PBEsol gives Li3GdAg4 (Im-3m) (remark: doubtful) a mean density of states in a window of roughly ±0.4 eV centred on E$_F$ of 0.797 states/eV per atom.

PBEsol gives orthorhombic CuSc (Cmcm) a V/N of 17.1 Å^3/atom. In experiments on CuSc (Pm-3m), the volume is 17.26 Å³/atom (diffraction).